Computed values

Hf2SnSe4Te2 (space group P3m1) by rVV10 -> lowest optical phonon at the zone centre (negative if imaginary) 13.97 cm⁻¹
Zn6Te5O (space group Pm) by DFT (r2SCAN) -> formation energy -0.6 eV per atom
ZrAgIn2 (space group P4/mmm) by rev-vdW-DF2 -> lowest optical phonon at the zone centre (negative if imaginary) 90.60 cm⁻¹
Fr3Cs3H2Cl4 (space group C2/m) by PET-MAD-S 1.6 (machine-learned potential) -> volume 40 Å³ per atom
iron diarsenide (FeAs2) (space group Pnnm), under 4 GPa by DFT (PBEsol) -> shear modulus (Hill average) 130.2 GPa, Young's modulus (Hill average) 314.1 GPa, Poisson's ratio (Hill average) 0.206, longitudinal speed of sound in a polycrystal 6.662 km/s, transverse speed of sound in a polycrystal 4.052 km/s
SrGeTeO6 (space group P312) by DFT (PBEsol) -> formation energy -1.9 eV per atom
Cu (space group Fm-3m), +1% biaxial strain in the (110) plane by hybrid DFT (HSE06) -> density of states within about 0.2 eV of the Fermi level 0.225 states/eV per atom, mean Fermi velocity 14.51 10⁵ m/s
BaAg2Sn2 (space group I4/mmm), under biaxial strain of -1.5% in the (100) plane by DFT (r2SCAN) (remark: without LO-TO splitting) -> highest zone-center phonon frequency 161 cm⁻¹
WMo2S2Se4 (space group Cm), +1.2% uniaxial strain along [010] by r²SCAN+D3(BJ) -> lattice constant a 15.90 Å, lattice constant b 3.300 Å, lattice constant c 7.395 Å, density 7.048 g/cm³, mean distance to the nearest neighbour 2.467 Å, shortest distance from Se to its first shell of neighbours 2.516 Å
PdNiGe (space group P4/nmm), +1.5% uniaxial strain along [110] by DFT-LDA -> volume 13 Å³ per atom
CdZn4Te4S (space group I-4) by Stillinger-Weber (force field) (remark: without LO-TO splitting) -> highest zone-center phonon frequency 408 cm⁻¹
TlAuI2 (space group C2/m), +0.5% uniaxial strain parallel to [001] by SCAN+rVV10 -> calculated smallest direct gap 2.176 eV
Na2AlI3 (space group Immm) by DFT (PBEsol) (remark: doubtful: it relaxed to a cell whose proportions differ from the given one's by over 8%) -> static dielectric constant 20
zinc-blende mercury(II) selenide by PBEsol+D3(BJ) -> volume 28 Å³ per atom [observed: volume 27.98 Å³/atom (diffraction)]
chalcopyrite zinc germanium diarsenide (space group I-42d), -2% uniaxial strain parallel to [100] by hybrid DFT (HSE06) -> lattice constant c 11.29 Å, density 5.285 g/cm³, mean distance to the nearest neighbour 2.443 Å, shortest distance from Zn to its first shell of neighbours 2.460 Å, longest distance from Zn to its first shell of neighbours 2.461 Å, mean transverse strain 0.636 % [observed: unstrained ZnGeAs2 (I-42d): density 5.26 g/cm³ (298 K, pycnometry); unstrained ZnGeAs2 (chalcopyrite, I-42d): a = 5.672, c = 11.153 Å (298 K)]
In5GaAs2Bi4 (space group C2), on the lattice of In5GaAs2Sb4 by DFT (PBEsol) -> density of states within about 0.4 eV of the Fermi level 0.092 states/eV per atom